Calculations on a sheet of BiSbTe3 (+2% biaxial strain in its plane) with DFT-PBEsol yield a ⟨d_NN⟩ of 3.058 Å, a geometric thickness (center to center of the outermost atoms) of 7.275 Å, a shortest Sb–X distance (X in the first shell) of 3.009 Å and a distance from antimony to the furthest atom in its first coordination sphere of 3.163 Å.

Calculations on ordered Sb₂Se₀.₅Te₂.₅ (space group C2/m, No. 12) (-1.5% uniaxial strain along [100], other dimensions held) with DFT (LDA) yield a total energy per atom referenced to zero strain of 1.394 meV/atom and a tension-positive uniaxial stress of -0.982 GPa.

With DFT-PBE, we obtain for MoRu2Co (space group P4/mmm) (on the lattice of NbRu2Co) a ⟨d_NN⟩ of 2.696 Å and a ⟨d_NN⟩ (Mo site, 12-fold coordination) of 2.697 Å.

Calculations on Ir3Cu3Al2 (space group R-3m) with DFT-PBE yield a heat of formation of -0.13 eV atom⁻¹.

With DFT-PBE, we obtain for Al₄GeSiS₁₀ (space group Pmn2₁, No. 31) (+1.6% biaxial strain in the (001) plane) a cell parameter a of 7.294 Å, a b-axis length of 10.13 Å, a c-axis lattice parameter of 9.690 Å, a ρ of 2.455 g cm⁻³, a ⟨d_NN⟩ of 2.235 Å and a shortest Al–X distance (X in the first shell) of 2.248 Å.

Calculations on ordered W₀.₇₅Mo₀.₂₅S₂ (space group Pmm2, No. 25) (-2.4% biaxial strain in the (010) plane) with GW (G0W0@PBE) yield a calculated smallest direct gap of 1.679 eV. In experiments on W0.75Mo0.25S2 (alloy, P63/mmc), the optical gap is 1.9 eV (1 layer, reflectance contrast at room temperature).

With PBE+U, we obtain for Mg₂Cr₃CoO₈ (space group C2/m, No. 12) a heat of formation of -2.43 eV atom⁻¹.

Calculations on Ga₂Ge₄O₁₁ (space group P1̄, No. 2) with r2SCAN+rVV10 (remark: doubtful) yield a directional harmonic mean hole mass ⟨1/m_h*⟩⁻¹ of 4.081 m0.

With SevenNet-l3i5 (machine-learned potential), we obtain for Li₂NbVO₆ (space group R3, No. 146) a K_0 of 73 GPa.

With PET-OMAD-S+D3(BJ) (machine-learned potential), we obtain for Al₄Te₂SeS (space group Cm, No. 8) an average volume per atom of 25.3 Å³/atom.

Calculations on InN (space group P6̄m2, No. 187) with PET-OMAD-S (machine-learned potential) yield a heat of formation of 0.49 eV atom⁻¹. When InN (P63mc) is measured, the formation enthalpy is -17 kJ/mol.

With RPBE, we obtain for ordered InP₀.₅As₀.₅ (space group P3m1, No. 156) (remark: doubtful: so small a gap may close between the k-points) a calculated bandgap of 0.03 eV.